* Ge1 Hf1 P1 (P4/nmm, tetragonal): r2SCAN V/N 17.5 Å³/atom
* Hf1 Nb1 Se8 Zr2 (C2/m, monoclinic): rVV10 V/N 25.0 Å³/atom
* Co1 In1 Sn4 (P4/mmm, tetragonal): rMS-RPBEl V/N 24.6 Å³/atom
* Ge1 O1 Sr3 (Imma, orthorhombic): HISS harmonic mean of the directional hole effective masses 0.135 mₑ, largest normal-mode wavenumber at the simulation cell's Brillouin-zone center 359.2 cm⁻¹
* In3 S1 Se1 (P2/m, monoclinic): PBEsol V/N 24.9 Å³/atom
* O6 Sb1 Sc1 Zn2 (R3, rhombohedral), +3.6% [0001] uniaxial strain: LDA calculated band-gap energy 2.32 eV
* Be1 Cd3 Se2 Te2 (Pmm2, orthorhombic): HSE12s calculated band-gap energy 1.56 eV
* ZnTe (zinc telluride) (P6422, hexagonal), biaxial ε∥ = -1.2%, (11-20) plane: PBEsol V/N 24.8 Å³/atom; vs experimental value: unstrained ZnTe (F-43m): volume = 28.22 Å³/atom (diffraction)
* Be1 Cd1 O2 (Pmn21, orthorhombic): PBEsol (remark: without LO-TO splitting) highest-frequency Γ mode without LO–TO splitting 816 cm⁻¹
* In4 N2 P1 Sb1 (P3m1, trigonal), biaxial ε∥ = -2%, (0001) plane: GAM (remark: without LO-TO splitting) highest-frequency Γ mode without LO–TO splitting 467 cm⁻¹
* HfO2 (P42/nmc), +2% uniaxial strain along [110]: PBEsol V/N 11.1 Å³/atom; vs experimental value: unstrained HfO2 (P21/c): volume = 11.53 Å³/atom (diffraction)
* Co1 Fe2 Mn2 Pd1 (P2/m, monoclinic): PBEsol+SOC total magnetic moment per atom 2.35 μ_B/atom
* F6 In2 Mn1 Zn1 (Fm-3m, cubic): HSE06 ΔHf -2.25 eV/atom
* Ge2 S1 Te1 (R3m, rhombohedral), at a pressure of 2 GPa: r²SCAN+rVV10 calculated minimum direct band gap 0.511 eV
* MgCd3Te4 (P3m1), +2% uniaxial strain along [1-100], other dimensions held: HSE06 mean NN distance 2.843 Å, d_min(Cd–first shell) 2.854 Å, longest center-to-vertex distance in the Cd coordination polyhedron 2.865 Å
* wurtzite aluminium nitride (P63mc, hexagonal): PET-OMAD-S (machine-learned potential) bulk elastic modulus 193 GPa; vs experimental value: bulk modulus = 201 GPa